{"compound": "Th3N4", "space_group": "R-3m", "experiment": "a = 3.873, c = 27.384 Å (diffraction)", "method": "DFT-PBE", "a [Å]": 3.879, "lattice parameter c [Å]": 27.477}
{"compound": "romarchite (SnO)", "experiment": "formation enthalpy = -285.8 kJ/mol (romarchite)", "method": "r²SCAN, corrected for spin-orbit coupling", "enthalpy of formation [eV per atom]": -1.3}
{"compound": "CsYZnSe3", "space_group": "Cmcm", "system": "on the r2SCAN+rVV10 structure", "experiment": "band gap = 2.41 eV ((010) face, optical)", "method": "QSGW with the vertex", "computed smallest direct gap [eV]": 4.11}
{"compound": "GdVO4", "space_group": "I41/amd", "method": "DFT (LDA)", "remark": "in its own antiferromagnetic order", "magnetic moment [μB per atom]": 0.0}
{"compound": "post-perovskite CaPtO3", "experiment": "volume = 11.40 Å³/atom (diffraction)", "method": "SCAN", "atomic volume [Å^3/atom]": 11}
{"compound": "matlockite-type LaOCl", "experiment": "volume = 19.46 Å³/atom (diffraction)", "method": "DFT-r2SCAN", "atomic volume [Å^3/atom]": 20}
{"compound": "Cs2CdSn3Se8", "space_group": "P212121", "method": "DFT-r2SCAN", "cohesion energy [eV per atom]": 3.12}
{"compound": "TiOBr", "space_group": "Pmmn", "system": "on the r2SCAN+U+rVV10 structure", "experiment": "band gap = 1.65 eV", "method": "r²SCAN0", "computed smallest direct gap [eV]": 3.58}
{"compound": "Li2TiGeO5", "space_group": "P4/nmm", "experiment": "a = 6.611, c = 4.437 Å (X-ray powder diffraction)", "method": "revPBE", "a [Å]": 6.685, "lattice parameter c [Å]": 4.640}
{"compound": "In", "space_group": "I4/mmm", "experiment": "C33 = 44.6 GPa (tetragonal, In type), C44 = 6.55 GPa (single crystal, 293 K), C66 = 12.2 GPa (single crystal, 293 K)", "method": "vdW-DF2", "C33 [GPa]": 19.6, "C44 [GPa]": 1.2, "C66 [GPa]": 1.9}
{"compound": "alpha-Na3AlF6", "experiment": "a = 5.414 Å (monoclinic alpha phase, 295 K, P21/n setting, diffraction, on the paper's own axes)", "method": "DFT-PBEsol", "a [Å]": 5.414, "cell length b [Å]": 5.626, "lattice parameter c [Å]": 9.473, "crystallographic angle β [deg]": 124.69}
{"compound": "C1b MnNiSb", "experiment": "Debye temperature = 312 K (bulk, from wave vector dependent scattering, inelastic neutron scattering)", "method": "r²SCAN+D4", "longitudinal acoustic velocity (vL) [km s⁻¹]": 4.96, "transverse sound velocity vt [km s⁻¹]": 2.73, "characteristic Debye temperature Θ [K]": 353}
{"compound": "Ba2YGaTe5", "space_group": "Cmc21", "method": "vdW-DF3-opt2", "enthalpy of formation [eV per atom]": -1.3}
{"compound": "Cu3PS4", "space_group": "Pmn21", "system": "on the r2SCAN structure", "method": "PBE0", "computed band-gap energy [eV]": 3.0}
{"compound": "K2SO4", "space_group": "Pnma", "method": "HSE06+D3", "remark": "the highest polar mode's", "frequency of the q = 0 transverse optical mode [cm-1]": 1205}
{"compound": "GdFeO3", "space_group": "Pnma", "method": "HSE06+D3", "remark": "the highest of several in any direction", "ωLO(q → 0) [cm-1]": 667}
{"compound": "Sr5Nb4O15", "space_group": "P-3c1", "system": "on the r2SCAN+D4 structure", "method": "DFT-r2SCAN", "remark": "of the electrons alone, at long wavelengths", "refraction index": 2.12, "linear birefringence": 0.139}
{"compound": "Li2SO4·H2O", "space_group": "P21", "system": "on the r2SCAN structure", "method": "CAM-B3LYP", "computed smallest direct gap [eV]": 10.85}
{"compound": "Sb5O7I", "space_group": "P21/c", "experiment": "volume = 19.20 Å³/atom (diffraction)", "method": "AM05", "remark": "it relaxed far from the starting structure", "atomic volume [Å^3/atom]": 20}
{"compound": "EuF2", "space_group": "Fm-3m", "experiment": "volume = 16.23 Å³/atom (diffraction)", "method": "rev-vdW-DF2", "atomic volume [Å^3/atom]": 16}
{"compound": "Li3N", "space_group": "P6/mmm", "experiment": "formation enthalpy = -165 kJ/mol (298 K)", "method": "PBE+D3", "enthalpy of formation [eV per atom]": -0.5}
{"compound": "hcp Zn", "space_group": "P63/mmc", "experiment": "bulk modulus = 70 GPa (polycrystal, 293 K)", "method": "SCAN, Reuss's bound, as under hydrostatic pressure", "K0 [GPa]": 61}
{"compound": "YMnO3", "space_group": "P63cm", "experiment": "YMnO3 (hexagonal, P63cm): saturation moment per atom = 0.04 μB (in a saturating field, average per Mn over oxygen-deficient strained film on Al2O3 with coexisting ferromagnetic and antiferromagnetic regions, SQUID magnetometry)", "method": "DFT-PBEsol", "remark": "in its own antiferromagnetic order", "magnetic moment [μB per atom]": 0.0}
{"compound": "zinc-blende HgTe", "experiment": "formation enthalpy = -33.9 kJ/mol (298 K)", "method": "r²SCAN+D4", "enthalpy of formation [eV per atom]": -0.2}
{"compound": "CrVO4-type InVO4", "method": "r²SCAN+D3", "C33 [GPa]": 154, "C44 [GPa]": 49.4, "C66 [GPa]": 36.4}
{"compound": "cyclohexasulfur (S)", "experiment": "a = 10.818, c = 4.28 Å (rhombohedral, S6 rings, 298 K, X-ray diffraction)", "method": "OFR2", "a [Å]": 10.694, "lattice parameter c [Å]": 4.304}
{"compound": "Sr3Cr2O8", "space_group": "R-3m", "experiment": "volume = 13.89 Å³/atom (diffraction)", "method": "HSE06+D3", "atomic volume [Å^3/atom]": 13}
{"compound": "andradite (Ca3Fe2Si3O12)", "method": "revTPSS", "remark": "in its own antiferromagnetic order", "magnetic moment [μB per atom]": 0.0}
{"compound": "Fe4O5", "space_group": "Cmcm", "experiment": "volume = 9.94 Å³/atom (diffraction)", "method": "revPBE+D3", "remark": "D3 may have made this false", "atomic volume [Å^3/atom]": 10}
{"compound": "KCN", "space_group": "Pmmn", "experiment": "KCN (NaCl type, Fm-3m): bulk modulus = 14.3 GPa", "method": "B3LYP, Reuss's bound, as under hydrostatic pressure", "K0 [GPa]": 15}
{"compound": "NH4Cl", "space_group": "P-43m", "method": "PBE0", "a [Å]": 3.862}
{"compound": "Rb2ZrF6", "space_group": "P-3m1", "method": "r²SCAN, harmonic", "remark": "without LO-TO splitting", "top zone-centre optical mode [cm-1]": 577}